Computed values

SbClBr2 (space group P1) | PET-MAD-S 1.6+D3(BJ) (machine-learned potential) | heat of formation -0.93 eV/atom
Cs2CaCd2Te4 (space group C2/m) | BEEF-vdW | atomic volume 40.7 Å^3/atom
Cu3Ni (space group P63/mmc), on the lattice of Cu3Al | DFT-LDA | DOS near E<sub>F</sub> (about ±0.2 eV) 0.507 states/eV per atom
BaPt<sub>3</sub> (space group R-3m) | HSE06 hybrid DFT | lowest zone-centre optic mode frequency (negative when imaginary) 18.94 1/cm
InS<sub>2</sub>Sc (space group R3m) | BLYP | atomic volume 24.9 Å^3/atom
MgZnHg4Se4Te2 (space group Cm) | SevenNet-l3i5 (machine-learned potential) | G<sub>Hill</sub> 12.34 GPa | Hill-averaged Young's modulus 33.45 GPa | highest phonon frequency at q = 0 for the cell used in the calculation 245.0 1/cm | mixing energy relative to MgZn<sub>5</sub>Se<sub>4</sub>Te<sub>2</sub> and MgHg<sub>5</sub>Se<sub>4</sub>Te<sub>2</sub> in the P31m structure -0.179 meV/atom | Poisson's ratio (Hill) 0.356 | polycrystalline longitudinal sound velocity 2.905 km/s
MgPbS<sub>2</sub> (space group C2/m) | rVV10 (remark: doubtful: it relaxed to a cell whose proportions differ from the given one's by over 8%) | hole conductivity effective mass (directional harmonic mean) 0.328 m₀ | G<sub>Hill</sub> 33.00 GPa | Hill-averaged Young's modulus 84.31 GPa | highest phonon frequency at q = 0 for the cell used in the calculation 258.0 1/cm | Poisson's ratio (Hill) 0.277
GeSi<sub>4</sub>Sn (space group P3m1) | DFT-LDA (remark: doubtful: the gap is so narrow that the bands may be crossed or inverted) | calculated band gap 0.06 eV
CaMg<sub>2</sub>Sb<sub>2</sub> (space group P-3m1), +1% biaxial strain parallel to (0001) | HSE06@PBE | calculated direct gap E<sub>g</sub>,dir 1.766 eV
AuFO<sub>2</sub>Sr<sub>2</sub> (space group R-3m) | r2SCAN meta-GGA | calculated direct gap E<sub>g</sub>,dir 2.962 eV
Cs2SrPb2Se4 (space group C2/m), -0.5% biaxial strain in the (001) plane | r2SCAN meta-GGA | calculated band gap 1.44 eV
AgMn2InTe4 (space group I-42m), +1.5% biaxial strain in the (001) plane, other dimensions held | r2SCAN meta-GGA (remark: without LO-TO splitting) | top zone-centre optical mode 178 1/cm
Cu<sub>2</sub>SSc<sub>2</sub>Te<sub>3</sub> (space group C2) | PBEsol0+SOC | atomic volume 22.6 Å^3/atom
HHgOF (space group Pnma) | HSE06 hybrid DFT (remark: without LO-TO splitting) | top zone-centre optical mode 3513 1/cm
Pb4CdS3Se2 (space group I4mm) | r2SCAN+SOC | atomic volume 26.6 Å^3/atom
BeMg<sub>2</sub>Te<sub>5</sub>Zn<sub>2</sub> (space group R3m), uniaxial strain ε = -2.4% along [1-100] | DFT (PBEsol) | c 53.93 Å | D<sub>calc</sub> 4.825 g/cm^3 | mean nearest-neighbor separation 2.600 Å | shortest Te nearest-neighbour distance 2.423 Å | distance from Te to its farthest first-shell neighbor 2.782 Å | average strain perpendicular to the loading direction 0.707 %
Ca<sub>2</sub>N<sub>3</sub>Ta (space group C2/c) | r2SCAN+D3(BJ)-ATM | average electron effective mass 0.51 m₀
ordered MgSe<sub>0.5</sub>S<sub>1.5</sub> (space group Pm) | r2SCAN+D4 (remark: doubtful) | hole conductivity effective mass (directional harmonic mean) 0.651 m₀
Pb<sub>3</sub>Si<sub>3</sub>Sn<sub>2</sub> (space group Cmm2), +1% equibiaxial strain in (001), other strain components zero | PBEsol+D3(BJ) | DOS near E<sub>F</sub> (about ±0.2 eV) 0.173 states/eV per atom
C<sub>5</sub>Si<sub>3</sub>TiW (space group P3m1), uniaxial strain ε = -2.4% along [11-20] | r2SCAN meta-GGA (remark: doubtful: the cells may differ in a second way, such as a distortion that only some of them made, so their differences needn't come from the stated change) | DOS near E<sub>F</sub> (about ±0.2 eV) 0.220 states/eV per atom | strain energy 3.927 meV/atom | uniaxial tensile stress (negative in compression) -7.404 GPa
PdSb<sub>3</sub>Zr<sub>2</sub> (space group P-4m2), -1.5% biaxial strain parallel to (001) | PET-OMat-S (machine-learned potential) | strain energy 4.523 meV/atom | average in-plane stress (tensile positive) -2.186 GPa
MoPt2-type Pt<sub>2</sub>W, +2% biaxial strain parallel to (001) | r2SCAN meta-GGA | atomic volume 15.6 Å^3/atom
Rb2AgIrCl6 (space group I4/m) | PET-MAD-S 1.6 (machine-learned potential) | compression modulus 34 GPa
CaCuN (space group P4<sub>2</sub>/mmc) | DFT-LDA | atomic volume 14.3 Å^3/atom
niobium (space group Cccm) | DFT (PBEsol) | atomic volume 17.9 Å^3/atom; vs measured: Nb (Im-3m): volume 18.56 Å³/atom (diffraction)
CaF<sub>6</sub>Re (space group R-3) | r2SCAN meta-GGA | heat of formation -3.06 eV/atom
F<sub>6</sub>NaRh (space group R-3), -2.4% equibiaxial strain in (0001), other strain components zero | r2SCAN+D3(BJ) | DOS near E<sub>F</sub> (about ±0.2 eV) 0.669 states/eV per atom | near-E<sub>F</sub> spin polarization -100 % | maximum local spin moment 1.093 Bohr magnetons | strain energy 2.073 meV/atom | average in-plane stress (tensile positive) -1.239 GPa
FeNi2Te3 (space group R-3c) | DFT (PBEsol) | mixing energy relative to FeTe and NiTe in the P63/mmc structure 0.456 meV/atom | Poisson's ratio (Hill) 0.298 | polycrystalline longitudinal sound velocity 4.516 km/s | transverse sound velocity v<sub>t</sub> of the polycrystalline aggregate 2.422 km/s | Debye characteristic temperature from elastic data 311.5 K
lead metastannate (space group R-3c) | DFT (PBEsol) | lowest zone-centre optic mode frequency (negative when imaginary) -71.09 1/cm | direction-averaged optical dielectric constant 6.332 | long-wavelength index of refraction (isotropic average) 2.516 | birefringence Δn (n<sub>e</sub> − n<sub>o</sub>) -0.042
Al<sub>2</sub>In<sub>3</sub>Sb<sub>6</sub>Ti (space group Pmm2) | PBEsol+SOC | DOS near E<sub>F</sub> (about ±0.4 eV) 0.332 states/eV per atom | maximum local spin moment 0.768 Bohr magnetons | magnitude of the largest atomic orbital magnetic moment 0.035 Bohr magnetons
tetragonal YOF (space group P4/nmm) | DFT-LDA | direction-averaged optical dielectric constant 3.447 | long-wavelength index of refraction (isotropic average) 1.857 | birefringence Δn (n<sub>e</sub> − n<sub>o</sub>) -0.134; vs measured: refractive index 1.728 (tetragonal, at 589 nm, middle principal value)
MoTa<sub>10</sub>V (space group C2/m) | DFT-LDA | DOS near E<sub>F</sub> (about ±0.4 eV) 1.266 states/eV per atom